Simulation summary

Task: estimate the DD-r²SCANH result for NaLa₂FeO₆ in R3̄.
Answer: calculated largest gap near EF 2.884 eV, calculated HOMO-LUMO gap 2.884 eV and maximum local spin moment 2.730 μB

Q: What does r²SCAN give for CaPtZnAl₂ (100) in I4mm (slab thickness = 10.3 Å)?
A: The specific surface energy is 1.2 J/m^2.

Task: estimate the r²SCAN+rVV10 result for BaCaCuBiO₅ in P4mm.
Answer: maximum local spin moment 0.000 μB

Task: estimate the r²SCAN result for the point defect Al_Ga in Ti₆Ga₂P in P6̄2m (1 of 6 replaced).
Answer: substitution energy E_sub 0.5 eV

Task: estimate the GGA-PBEsol result for Sc₂Ir₃Ga (101̄0) in P3̄m1 (slab thickness = 11.5 Å).
Answer: vacuum work function 4.1 eV

Q: What does SOGGA give for the neutral point defect Liᵢ in Sr₃FeN₃ in P6₃/m (28-atom simulation cell, with respect to the elemental phases) (remark: doubtful: it includes the strain energy of another functional's geometry)?
A: The E_f is 1.4 eV.

Task: estimate the vdW-DF-cx result for the neutral point defect Fe_Rh in BaFeRhP₂ in I4̄m2 (25-atom supercell).
Answer: D(E) averaged from about 0.4 eV below to about 0.4 eV above EF 0.495 states/eV per atom

Q: What does HISS give for NbRu3Ni2Al4 in Amm2?
A: The D(E) averaged from about 0.2 eV below to about 0.2 eV above EF is 0.287 states/eV per atom.

Q: What does r²SCAN give for Pb substituting for In (site 2 of 4) in HgIn4As4Se in R3m (3.57% Pb)?
A: The lattice parameter along the a axis is 4.339 angstrom, the cell parameter along the c axis is 53.21 angstrom, the average of the 4 shortest interatomic distances from the doping site is 2.758 angstrom and the volume change per atom is 0.704 %.

Task: estimate the SOGGA result for PtAu₄Ag₄ in I4/mmm.
Answer: D(E) averaged from about 0.2 eV below to about 0.2 eV above EF 0.282 states/eV per atom

Task: estimate the GGA-PBEsol result for V₈Pt in I4/mmm.
Answer: stiffness matrix element C33 297.2 GPa, stiffness matrix element C44 59.77 GPa, isotropic Poisson ratio (VRH) 0.352, longitudinal wave velocity of the polycrystalline aggregate 6.042 km/s, vt (polycrystal) 2.885 km/s and Debye temperature from elastic wave velocities 409.8 K

Task: estimate the GGA-PBEsol result for MnNiN₂ (110) in I4̄2d (slab thickness = 4.5 Å).
Answer: specific surface energy 1.5 J/m^2

Q: What does PET-MAD-S 1.6 (machine-learned potential) give for AuSbS₂ in P1̄?
A: The formation energy per atom is -0.2 eV per atom.

Q: What does GGA-PBEsol give for the point defect Cu_Ir in Sc₄IrBi₂ in C2/c (1 of 4 replaced)?
A: The D(E) averaged from about 0.4 eV below to about 0.4 eV above EF is 0.728 states/eV per atom.

Task: estimate the HSE06+D3(BJ) result for NbNi₂Te₂Se in P2₁/m.
Answer: D(E) averaged from about 0.4 eV below to about 0.4 eV above EF 0.292 states/eV per atom

Task: estimate the HISS result for Nb3Au2 in I4/mmm.
Answer: D(E) averaged from about 0.2 eV below to about 0.2 eV above EF 0.491 states/eV per atom

Task: estimate the r²SCAN result for Ti₅NbRu₆ (001) in Immm (slab thickness = 19.5 Å).
Answer: avg. NN distance rNN 2.616 angstrom, slab thickness between the outermost nuclei 17.63 angstrom and minimum nearest-neighbour distance 2.502 angstrom

Q: What does LDA give for RhMoO₅ in Pmma?
A: The D(E) averaged from about 0.4 eV below to about 0.4 eV above EF is 0.379 states/eV per atom and the maximum local spin moment is 0.001 μB.

Task: estimate the r²SCAN result for CaZnSn (110) in F4̄3m (slab thickness = 7.0 Å).
Answer: avg. NN distance rNN 2.789 angstrom, slab thickness between the outermost nuclei 6.071 angstrom and minimum nearest-neighbour distance 2.579 angstrom

Q: What does r²SCAN+SOC give for the point defect Si_Al (site 2 of 3) in Sr₂AuAg₃Al₄ in C222 (1 of 12 replaced)?
A: The substitution energy E_sub is 0.3 eV.

Q: What does GGA-PBEsol give for Ba₅Ca (101̄0) in P6̄2m (slab thickness = 12.8 Å) (remark: doubtful: the cells may differ in a second way, such as a distortion that only some of them made, so their differences needn't come from the stated change)?
A: The D(E) averaged from about 0.2 eV below to about 0.2 eV above EF is 1.566 states/eV per atom.

Task: estimate the HSE result for calcium dioxide in Immm.
Answer: calculated minimum vertical band gap 4.753 eV

Task: estimate the r²SCAN+SOC result for the neutral point defect Snᵢ in Cu₆SnO₈ in Fm3̄m (30-atom supercell).
Answer: D(E) averaged from about 0.4 eV below to about 0.4 eV above EF 0.468 states/eV per atom

Task: estimate the r²SCAN result for the neutral point defect V_Al in ordered YSc₀.₅Al₀.₅N₂ in I4̄ (40-atom supercell).
Answer: total spin moment per cell 3 μB and maximum local spin moment 0.515 μB

Q: What does r²SCAN give for the point defect Zn_Ga (7-fold site) in Y₃Cu₂Ga₇ in C2/m (1 of 21 replaced)?
A: The substitution energy E_sub is 0.2 eV.

Task: estimate the PET-OMat-S (machine-learned potential) result for ScPd₇As₂ in I4/mmm.
Answer: volume 17 Å³ per atom

Q: What does vdW-DF3-opt2 give for MgY₂S₃ in I4/mmm?
A: The D(E) averaged from about 0.2 eV below to about 0.2 eV above EF is 0.275 states/eV per atom.

Q: What does GGA-PBEsol give for Pd₃Se in Cmcm?
A: The volume is 16 Å³ per atom.

Task: estimate the r²SCAN+rVV10 result for a two-dimensional crystal of ZrReS₄ in C2/m (1-layer).
Answer: vacuum work function 5.8 eV

Task: estimate the WC result for Ba₂GaSnAs (010) in P2₁/m (slab thickness = 6.9 Å).
Answer: valence band maximum below the vacuum level 3.0 eV

Task: estimate the GGA-PBEsol result for tetragonal WO3 in P4/ncc (remark: doubtful: the cell's symmetry or starting geometry may have kept it from a lower structure).
Answer: lattice parameter along the a axis 5.337 angstrom, cell parameter along the c axis 7.828 angstrom and density ρ 6.906 g/cm³
As measured, it has a = 5.288, c = 7.863 Å (diffraction). As measured, WO3 (monoclinic, P21/c) has a density of 7.2 g/cm³.

Q: What does r²SCANh give for the neutral point defect V_Se (site 3 of 3) in ordered Sb₂S₀.₅Se₁.₅Te in Cm (30-atom supercell) (remark: doubtful: the cells may differ in a second way, such as a distortion that only some of them made, so their differences needn't come from the stated change)?
A: The calculated largest gap near EF is 0.772 eV and the calculated HOMO-LUMO gap is 0.772 eV.